Computed values

| Compound | Space group | System | Functional | Remark | Result | expt. |
|---|---|---|---|---|---|---|
| KYbS2 | P63/mmc | - | HSE06 | 4f levels left out | calculated direct band gap 4.165 eV; arithmetic mean of the Voigt and Reuss shear moduli 30.93 GPa; VRH Young's modulus 76.43 GPa; c11 98.90 GPa; c12 28.85 GPa; c13 23.21 GPa | - |
| NaZrPO5 | C2/c | (001) plane strained biaxially by +3.6%, remaining dimensions unchanged | DD-r2SCANH | - | photon energy at which the absorption coefficient reaches 10 μm⁻¹ 7.807 eV; reflectance at 589 nm 5.862 %; real part of the complex refractive index at 589 nm 1.639; extinction coefficient at 589 nm 0.000; real part of the complex refractive index at 193 nm 1.854; extinction coefficient at 193 nm 0.000 | - |
| LiCa2RuO6 | I4/m | +1.6% uniaxial strain along [110], other dimensions held | r2SCAN+D3(BJ)-ATM | - | N(E) within ~0.2 eV of EF 0.321 states/eV per atom; spin polarization around the Fermi energy 98.48 %; largest on-site spin moment 0.630 μB | - |
| Ga2TeS | R3m | - | rMGGAC | doubtful | directionally averaged hole effective mass (harmonic mean) 0.567 m_0 | - |
| NiCo4Ga3 | P4/mmm | - | SOGGA11 | - | E_f -0.14 eV per atom | - |
| CdGeN2 | I-42d | - | r2SCAN | - | arithmetic mean of the Voigt and Reuss shear moduli 73.22 GPa; VRH Young's modulus 191.0 GPa; c11 248.4 GPa; c12 122.4 GPa; c13 138.0 GPa | - |
| RuWO5 | C2/c | - | vdW-DF-cx | - | calculated energy band gap 0.00 eV | - |
| 8H-SiC | P63mc | - | r2SCAN+rVV10 | - | 50th-percentile optical transition energy 8.022 eV | - |
| In2Ga2BAs5 | Cm | +2% strain along [100], no Poisson relaxation | r2SCAN | - | strain energy 4.033 meV per atom; stress along the uniaxial loading direction (positive for tension) 2.835 GPa | - |
| SrTiO3 | R3m | - | PBEsol | - | average volume per atom 11.8 A^3/atom | SrTiO3 (Pm-3m): volume = 11.91 Å³/atom (diffraction) |
| NaLi2CrO4 | I-42m | at 7.5 GPa | MACE-MPA-0 (machine-learned potential) | - | average volume per atom 10.6 A^3/atom | - |
| SrLaZn2Si2 | P-3m1 | +1.5% biaxial strain parallel to (0001) | r2SCAN | - | N(E) within ~0.2 eV of EF 0.372 states/eV per atom; strain energy 5.078 meV per atom; half-trace of the in-plane stress tensor (compression negative) 2.345 GPa | - |
| CuInOTe | P4/nmm | - | MACE-MPA-0 (machine-learned potential) | - | average volume per atom 18.6 A^3/atom | - |
| Pb3Se4 | C2/m | - | HSE06 | - | N(E) within ~0.2 eV of EF 0.397 states/eV per atom | - |
| Sr2HfS4 | Pbam | - | PBEsol | - | average volume per atom 24.1 A^3/atom | - |
| PuAl3 | Pm-3m | +1.5% biaxial strain in the (001) plane | mBEEF | - | total magnetic moment per atom 0.00 μB/atom | - |
| Sb6TeO12 | R-3 | - | SevenNet-l3i5 (machine-learned potential) | - | arithmetic mean of the Voigt and Reuss shear moduli 7.58 GPa; VRH Young's modulus 19.38 GPa; c11 15.23 GPa; c12 7.53 GPa; c13 9.92 GPa; c33 74.59 GPa | - |
| In2GaAlN4 | Imm2 | - | PBEsol | - | average electron effective mass 0.12 m_0 | - |
| Hf3W | Immm | - | PBEsol | - | N(E) within ~0.2 eV of EF 0.993 states/eV per atom; average Fermi velocity 3.688 10⁵ m/s; arithmetic mean of the Voigt and Reuss shear moduli 58.41 GPa; VRH Young's modulus 152.8 GPa; Poisson's ratio (Hill) 0.308; isotropic aggregate VP 3.738 km/s | - |
| MnFe2Zn | P4/mmm | - | SevenNet-0 (machine-learned potential) | - | E_f 0.02 eV per atom | - |
| Fe3As2O8 | P-1 | -1% biaxial strain in the (001) plane | PBEsol | - | N(E) within ~0.4 eV of EF 0.520 states/eV per atom; spin polarization around the Fermi energy -97.89 %; largest on-site spin moment 3.421 μB; strain energy 1.321 meV per atom; half-trace of the in-plane stress tensor (compression negative) -1.688 GPa | - |
| cubic CaSiO3 perovskite | Pm-3m | at 9 GPa | AM05 | - | average volume per atom 8.9 A^3/atom | CaSiO3 (P-1) at ambient pressure: volume = 13.36 Å³/atom (diffraction) |
| CsCrTe2 | R3m | (0001) plane strained biaxially by +1%, remaining dimensions unchanged | MACE-MPA-0 (machine-learned potential) | - | strain energy 1.520 meV per atom; half-trace of the in-plane stress tensor (compression negative) 0.704 GPa | - |
| TiNb5NiPt | Pmm2 | +1.5% biaxial strain parallel to (100) | PBEsol | - | calculated energy band gap 0.00 eV | - |